r2SCAN gives GeSb2S4 in R-3m (biaxial ε_∥ = +1%, (0001) plane) a density of states within about 0.2 eV of the Fermi energy of 0.369 states/eV per atom. rev-vdW-DF2 predicts that BiSbO4 in Cmmm (+1.6% biaxial strain in the (001) plane) has a volume per atom of 15 Å³/atom. When unstrained BiSbO4 (C2/c) is measured, the volume is 12.86 Å³/atom (293 K, diffraction). PET-OMat-S (machine-learned potential) gives HfTi2NiSi4 in Pm (biaxial ε_∥ = -1%, (010) plane) an E_strained − E_unstrained of 2.050 meV per atom and an average in-plane stress (σ_xx + σ_yy)/2 (tensile > 0) of -2.322 GPa. r2SCAN gives Rh a volume per atom of 14 Å³/atom. When it is measured, the volume is 13.75 Å³/atom (diffraction). LDA predicts that Mo3Mn3IrPt in Pm has a density of states within about 0.2 eV of the Fermi energy of 1.174 states/eV per atom. PET-OMAD-S (machine-learned potential) gives Na4CdTl3 in P-4m2 (-1% biaxial strain in the (100) plane) a volume per atom of 25 Å³/atom. PBEsol predicts that BaMnSb2 in I4/mmm ([001] axis strained by +1.5%, remaining dimensions unchanged) has a magnetic moment of 0.0 μB/atom. PBE predicts that ordered Ti0.5Hf0.5O2 in Cmmm has a reciprocal of the direction-averaged inverse hole effective mass of 2.140 m0. GLLB-SC gives ordered Cd0.5Zn0.5Te in P3m1 a computed min. direct gap of 1.474 eV. LDA (VWN) gives FeCo2Ni in Pmm2 (on the lattice of FeCo2Pd) a density of states within about 0.2 eV of the Fermi energy of 1.052 states/eV per atom, a Fermi-surface average of v_F of 2.379 10⁵ m/s, a spin polarisation in the vicinity of the Fermi level of -68.38 % and a largest local spin magnetic moment μ_spin of 2.577 μ_B. rev-vdW-DF2 predicts that ordered Hf0.75Zr0.25Se2 in C2/m (ordered P-3m1 structure) has a computed band-gap energy of 0.4 eV. PBE predicts that ordered Ga0.8Al0.2As in Cm (-2% uniaxial strain parallel to [010]) has a lattice constant a of 13.54 Å, a cell length b of 3.999 Å, a lattice parameter c of 10.01 Å, a theoretical density of 4.778 g/cm3, a nearest-neighbor distance averaged over all atoms of 2.479 Å and a shortest Al nearest-neighbour distance of 2.469 Å. revPBE predicts that Ca2ScNbO6 in P4/mmm has a computed band-gap energy of 1.5 eV. r2SCAN+D4 gives hexagonal La2O3 in P-3m1 (biaxial ε_∥ = +1.5%, (10-10) plane) (remark: doubtful) an electron effective mass m* of 1.34 m0. RPBE predicts that Cu2SnMoS6 in R3 has a computed band-gap energy of 0.0 eV. LAK gives ThHg2 in P63/mmc (-3.6% biaxial strain in the (10-10) plane, other dimensions held) a computed band-gap energy of 0.0 eV.